MnO4 (P2/m, monoclinic), magnetic moments reversed on every other (010) plane by TM (remark: doubtful: it includes the strain energy of another functional's geometry) => energy relative to the ferromagnetic start 189.6 meV per Mn atom
BC2Ca3Ga3La6 (C2/m, monoclinic) by r2SCAN meta-GGA => density 4.883 g/cm³, mean distance to the nearest neighbour 2.693 Å, lattice constant a 12.41 Å, lattice constant b 7.287 Å, lattice constant c 9.008 Å, β of the conventional cell 90.17 °
Cu4Sb4Se3STe4 (Pm), -1% biaxial strain in the (001) plane by rev-vdW-DF2 => calculated band gap 0.31 eV
Ta3Ir4Co (P4/mmm) by MACE-MPA-0 (machine-learned potential) => lowest optical phonon at the zone centre (negative if imaginary) 44.89 cm⁻¹
BrMgSbTe2 (C2/m, monoclinic), same cell size and shape as MgSbTe2I by r2SCAN meta-GGA => mean distance to the nearest neighbour 2.833 Å, mean distance from the Br site to its 2 nearest neighbours 2.764 Å
AlBaLi2 (Cmcm, orthorhombic) by GGA-PBEsol => volume 27.8 Å³ per atom
CdNi7 (Fm-3m, cubic), same cell size and shape as Ni7Zn by PBEsol+SOC => calculated band gap 0.00 eV
Mo3SSe5 (Cm, monoclinic), (001) plane strained biaxially by +1.5% by rev-vdW-DF2 => hole mass (harmonic mean over directions) 0.974 m_e, energy relative to the unstrained cell 2.892 meV/atom, mean in-plane stress, positive in tension 1.631 GPa
SrCd2Au2Al2 (R-3m) by HSE06 hybrid DFT => volume 22.7 Å³ per atom
Ba5O14SrTi4 (Amm2, orthorhombic), ε_[001] = +1%, uniaxial by DSH => calculated band gap 4.45 eV
MoN4TiV2 (P-6m2, hexagonal), same cell size and shape as V2MoCrN4 by GGA-PBEsol => bulk modulus 412 GPa
ordered Si2.5Sn1.5C (Cm, monoclinic), ε_[010] = +1%, uniaxial by BEEF-vdW => density of states within about 0.2 eV of the Fermi level 0.215 states/eV per atom
Ag3P11 (Cm, monoclinic), (001) plane strained biaxially by -3% by PET-OMat-S (machine-learned potential) => volume 20.2 Å³ per atom; vs experimental value: unstrained Ag3P11 (Cm): volume = 20.31 Å³/atom (diffraction)
ordered Ba0.25Sr0.75S (P4/mmm, tetragonal) by SevenNet-l3i5 (machine-learned potential) => shear modulus (Hill average) 23.98 GPa, Young's modulus (Hill average) 61.18 GPa, elastic constant C11 75.34 GPa, elastic constant C12 38.57 GPa, elastic constant C13 21.95 GPa, elastic constant C33 92.93 GPa
AlNi12Si3 (P4/mmm, tetragonal), ε_[001] = +1.5%, uniaxial by GGA-PBEsol => calculated band gap 0.00 eV
Al2O6SnSr (P-3m1, trigonal) by rev-vdW-DF2 (remark: doubtful) => hole mass (harmonic mean over directions) 3.765 m_e
CuNi3Pt4 (P4/mmm, tetragonal) by PET-OMat-S (machine-learned potential) => volume 13.4 Å³ per atom
GeSSnTe (R3m, rhombohedral), [11-20], [0001] shear strain component = +1.8% by HSE06 hybrid DFT => mean distance to the nearest neighbour 2.764 Å, shortest distance from S to its first shell of neighbours 2.723 Å, longest distance from S to its first shell of neighbours 3.284 Å
BiLuO6Sr2 (C2/m, monoclinic) by HSE06 hybrid DFT => lattice constant a 10.18 Å, lattice constant b 5.916 Å, lattice constant c 5.928 Å, density 7.458 g/cm³, mean distance to the nearest neighbour 2.180 Å, β of the conventional cell 125.2 °
CoIr5Ni2 (I4/mmm, tetragonal) by SOGGA => magnetic moment 0.39 μB per atom
CoIrSi4 (R-3m, rhombohedral) by MACE-MPA-0 (machine-learned potential) => elastic constant C44 46.52 GPa, Poisson's ratio (Hill average) 0.396, longitudinal speed of sound in a polycrystal 5.727 km/s, transverse speed of sound in a polycrystal 2.378 km/s, elastic Debye temperature 329.7 K
BMn2 (Fddd, orthorhombic), (100) plane strained biaxially by -1.5% by r2SCAN meta-GGA => longest distance from B to its first shell of neighbours 2.155 Å, strain normal to the (100) plane 0.978 %
thiourea (CH4N2S) (Pnma), at 3 GPa by rVV10 (remark: without LO-TO splitting) => highest zone-center phonon 3411 cm⁻¹; vs experimental value: CH4N2S (Pnma) at ambient pressure: highest zone-centre phonon = 3377 cm⁻¹ (powder, FTIR transmission)
Ba3Ge2O6Sr (P-3m1, trigonal) by r2SCAN meta-GGA => electron effective mass 0.77 electron masses
Pt2Si3Ti3V (P3m1, trigonal) by r2SCAN meta-GGA => formation energy -0.23 eV per atom
Fe3V (I4/mmm, tetragonal) by r2SCAN+rVV10 (remark: doubtful) => density of states within about 0.2 eV of the Fermi level 0.436 states/eV per atom, mean Fermi velocity 4.470 10⁵ m/s, spin polarisation near the Fermi level -38.12 %, largest spin moment on one atom 2.688 μB
AsCdPSn (P1, triclinic) by GGA-PBEsol => energy relative to the I212121 order 2.719 meV/atom
MoNbS4 (P-3m1, trigonal) by rev-vdW-DF2 => volume 18.5 Å³ per atom
FeH6Mg2 (Fm-3m, cubic) by DFT-LDA => formation energy -0.50 eV per atom; vs experimental value: formation enthalpy = -247.2 kJ/mol
LaAgSeSO8 (P3m1), +2.4% biaxial strain in the (0001) plane, other dimensions held by HSE06 hybrid DFT => mean distance to the nearest neighbour 1.720 Å, shortest distance from S to its first shell of neighbours 1.470 Å, longest distance from S to its first shell of neighbours 1.474 Å
half-Heusler CoSbV, parallel spin alignment by GGA-PBEsol => volume 15.8 Å³ per atom
Fe5Pb (P4/mmm, tetragonal) by MS1 => density of states within about 0.2 eV of the Fermi level 0.722 states/eV per atom, spin polarisation near the Fermi level -51.51 %, largest spin moment on one atom 2.738 μB